{"compound": "GaPO4", "space_group": "I-4", "method": "HSE06", "atomic volume [A^3/atom]": 15.4, "observed": "GaPO4 (P3121): volume 12.74 Å³/atom (293 K, diffraction)"}
{"compound": "CrFeMn2Ti2", "space_group": "C2/m, No. 12", "method": "r2SCAN", "remark": "doubtful", "atomic volume [A^3/atom]": 13.5}
{"compound": "BBe2F2FrO3", "space_group": "R32, No. 155", "method": "mBEEF", "atomic volume [A^3/atom]": 14.3}
{"compound": "Pt3SiSn2Ti3", "space_group": "P3m1, No. 156", "method": "r2SCAN", "atomic volume [A^3/atom]": 18.8}
{"compound": "yttrium monoaluminate", "space_group": "R-3, No. 148", "method": "PBEsol", "atomic volume [A^3/atom]": 11.2, "observed": "YAlO3 (P63/mmc): volume 12.34 Å³/atom (diffraction)"}
{"compound": "MgZnGe2As4", "space_group": "Pc", "method": "r2SCAN", "atomic volume [A^3/atom]": 23.6}
{"compound": "GeHf3O8", "space_group": "I-42m, No. 121", "method": "HSE06", "atomic volume [A^3/atom]": 10.8}
{"compound": "ordered SnSi1.5Ge0.5C2", "space_group": "R3m, No. 160", "system": "at 6 gigapascals", "method": "PBEsol", "atomic volume [A^3/atom]": 13.8}
{"compound": "BiTi2", "space_group": "I4/mmm, No. 139", "system": "(100)-plane biaxial strain: +3%", "method": "HSE06", "atomic volume [A^3/atom]": 20.3}
{"compound": "ordered Hg0.5Cd0.5Se", "space_group": "Cm, No. 8", "system": "at 4 gigapascals", "method": "PET-OMat-S+D3(BJ) (machine-learned potential)", "atomic volume [A^3/atom]": 27.2}
{"compound": "SrRhGeSi2", "space_group": "I4mm", "method": "SCAN+rVV10", "atomic volume [A^3/atom]": 18.4}
{"compound": "Mg4Al3GaAs4O4", "space_group": "P1", "method": "HSE06", "atomic volume [A^3/atom]": 16.7}
{"compound": "hcp rhenium", "space_group": "P63/mmc, No. 194", "method": "LDA", "atomic volume [A^3/atom]": 14.2, "observed": "volume 14.71 Å³/atom (diffraction)"}
{"compound": "Pt2ScZn", "space_group": "P4/mmm, No. 123", "method": "PBEsol", "atomic volume [A^3/atom]": 15.6}
{"compound": "beryllium monoxide", "space_group": "P42/mnm, No. 136", "system": "(110)-plane biaxial strain: +2%", "method": "r2SCAN+rVV10", "atomic volume [A^3/atom]": 7.3, "observed": "unstrained BeO (P42/mnm): volume 6.97 Å³/atom (diffraction)"}
{"compound": "CaPt3SrZn", "space_group": "R3m, No. 160", "system": "at 10 gigapascals", "method": "PET-OMAD-S (machine-learned potential)", "atomic volume [A^3/atom]": 17.4}